DFT results

PBE run on zinc-blende GeSi, +0.75% (001) biaxial strain (remark: without LO-TO splitting) finished: highest optical phonon frequency at Γ = 396 1/cm; vs experiment: Si0.5Ge0.5 (diamond-type random alloy, Fd-3m): highest zone-centre phonon 490 cm⁻¹ (film, 300 K, Raman scattering)
SevenNet-l3i5 (machine-learned potential) run on hexagonal potassium antimonide (remark: without LO-TO splitting) finished: highest optical phonon frequency at Γ = 123 1/cm
LDA run on rhombohedral tantalum ditelluride in R-3m, +3% strain along the [11-20] axis, no transverse cell relaxation (remark: without LO-TO splitting) finished: highest optical phonon frequency at Γ = 214 1/cm
PBEsol run on rock-salt barium telluride in Fm-3m, -4.5% strain along the [111] axis, no transverse cell relaxation (remark: without LO-TO splitting) finished: highest optical phonon frequency at Γ = 106 1/cm